First-principles data

LDA predicts that InAlSb2 [P3m1] (+2% uniaxial strain along [11-20], other dimensions held) has a lowest optical phonon at the zone centre (negative if imaginary) of 37.97 cm⁻¹.
GGA-PBE predicts that Tb<sub>3</sub>Al [#221] (under uniaxial strain of +1% in the [111] direction) has a net magnetic moment of 4.46 μB/atom.
PET-MAD-S 1.6 (machine-learned potential) gives Al3GaInP5 [Imm2, no. 44] a volume of 21.4 Å³/atom.
WC predicts that B<sub>2</sub>NAs [#160] (at the lattice parameters of B<sub>2</sub>NP) has a density of states within about 0.2 eV of the Fermi level of 0.081 states/eV per atom.
HSE06@PBE gives zinkosite (zinc sulfate) (under uniaxial strain of +1.6% in the [010] direction) a calculated smallest direct gap of 6.226 eV.
GGA-PBE gives B<sub>4</sub>N<sub>3</sub>P [#8] (under biaxial strain of +0.75% in the (001) plane) a volume of 7.5 Å³/atom.
GGA-PBEsol predicts that a freestanding sheet of PtSe<sub>2</sub> (platinum diselenide) (uniaxial strain of +2.4% in the sheet plane, transverse to the shortest primitive vector) has a mean distance to the nearest neighbour of 2.501 Å, a height between the outermost atoms of 2.556 Å, a shortest distance from Pt to its first shell of neighbours of 2.501 Å, a longest distance from Pt to its first shell of neighbours of 2.516 Å and a transverse strain in the plane of -0.663 %.
GFN1-xTB (tight binding) predicts that MoZrSe4 [P-6m2] (-1% biaxial strain in the (0001) plane) (remark: doubtful: it relaxed to a cell whose proportions differ from the given one's by over 8%) has a calculated band gap of 0.10 eV.
HSE06@PBE gives cubic double perovskite Sr<sub>2</sub>ZnMoO<sub>6</sub> (under biaxial strain of -1% in the (110) plane) a calculated band gap of 4.00 eV. Measurements on unstrained Sr2ZnMoO6 (I4/m) find a band gap of 2.7 eV (powder, diffuse reflectance).
r²SCAN predicts that NiAs-type MnSe [P63/mmc] (+1% uniaxial strain along [1-100]) has a volume of 19.8 Å³/atom. Measurements on unstrained MnSe (P63mc) find a volume of 24.70 Å³/atom (diffraction).
PBE+D3 predicts that Mg4SeTe3 [Cm] (+1.5% biaxial strain in the (001) plane) has a calculated smallest direct gap of 1.918 eV.
GGA-PBE predicts that a freestanding sheet of V<sub>2</sub>O<sub>2</sub>ClBr has a net magnetic moment of 0.67 μB/atom.
GW (G₀W₀@LDA) gives Cu2O [Pn-3m] (+1.5% biaxial strain in the (001) plane) a calculated band gap of 1.24 eV. In the lab, unstrained Cu2O (cuprite, Pn-3m) shows a band gap of 2.2 eV.
GGA-PBE gives NbAs [I41md] (+3% uniaxial strain along [100], other dimensions held) an energy relative to the unstrained cell of 12.38 meV/atom and a uniaxial stress, positive in tension of 7.160 GPa.
rVV10 predicts that cubic cadmium selenide [#216] (under uniaxial strain of -0.5% in the [110] direction) has an energy relative to the unstrained cell of 0.116 meV/atom and a uniaxial stress, positive in tension of -0.190 GPa.
GGA-PBE predicts that Lu<sub>2</sub>CoZrO<sub>6</sub> [#225] (remark: doubtful) has a net magnetic moment of 0.07 μB/atom.
PW91 predicts that polarite (BiPd) has a density of states within about 0.4 eV of the Fermi level of 0.471 states/eV per atom.
GGA-PBEsol gives BaLaAlO<sub>4</sub> [#107] a density of 6.540 g/cm³, a mean distance to the nearest neighbour of 2.123 Å, a lattice constant a of 3.831 Å, a lattice constant c of 12.71 Å and a mean distance from the Ba site to its 9 nearest neighbours of 2.708 Å.
LDA gives delta-titanium hydride (under uniaxial strain of -2.4% in the [111] direction) a calculated band gap of 0.00 eV. Experiment gives unstrained TiH2 (Fm-3m) a band gap of 0 eV (metallic, no gap).
LDA gives defect chalcopyrite mercury gallium telluride a volume of 30.7 Å³/atom.
GGA-PBE gives Lu<sub>3</sub>InS<sub>4</sub> [#221] a density of 7.631 g/cm³, a mean distance to the nearest neighbour of 2.754 Å, a lattice constant a of 5.508 Å and a mean distance from the In site to its 6 nearest neighbours of 2.754 Å.
GGA-PBEsol predicts that RuCoPtSi6 [Imm2] (+1% biaxial strain in the (100) plane) has a density of states within about 0.2 eV of the Fermi level of 0.392 states/eV per atom.
GGA-PBE predicts that Pb<sub>3</sub>C<sub>2</sub>Ge [#20] has a formation energy of 1.12 eV/atom.
LAK predicts that SrAl<sub>2</sub>Si<sub>2</sub> [#164] (at a pressure of 6 GPa) has a density of states within about 0.2 eV of the Fermi level of 0.055 states/eV per atom.
GGA-PBE predicts that 8H-zinc sulfide [#186] (under uniaxial strain of -0.75% in the [0001] direction) has a lattice constant a of 3.853 Å, a lattice constant c of 24.96 Å, a density of 4.035 g/cm³, a mean distance to the nearest neighbour of 2.349 Å, a shortest distance from S to its first shell of neighbours of 2.348 Å and a longest distance from S to its first shell of neighbours of 2.355 Å. In the lab, unstrained ZnS (8H, P63mc) shows a = 3.82, c = 24.96 Å. In the lab, unstrained ZnS (α, P63mc) shows a density of 4.087 g/cm³.
HSE06@PBE predicts that InAl<sub>3</sub>O<sub>6</sub> [#146] (under biaxial strain of -1.2% in the (0001) plane) has a calculated band gap of 5.59 eV.
PET-OMat-S (machine-learned potential) predicts that FeNi<sub>3</sub>B<sub>2</sub> [#42] (under biaxial strain of +0.75% in the (100) plane) has a volume of 8.9 Å³/atom.
GGA-PBE gives H2NiSeO5 [C2/c] a net magnetic moment of 0.22 μB/atom.
GGA-PBEsol gives HfV2TiO8 [Cmm2] (on the lattice of HfNb2TiO8) a mean distance to the nearest neighbour of 1.905 Å and a mean distance from the V site to its 6 nearest neighbours of 1.990 Å.
GGA-PBEsol gives SiGe3 [P-4m2] (+3.6% biaxial strain in the (001) plane) an energy relative to the unstrained cell of 22.83 meV/atom and a mean in-plane stress, positive in tension of 4.278 GPa.
GGA-PBEsol gives a sheet of SnNBr an ionization energy of 6.35 eV.
GFN1-xTB (tight binding) gives dhcp silver an elastic constant C44 of 23.34 GPa.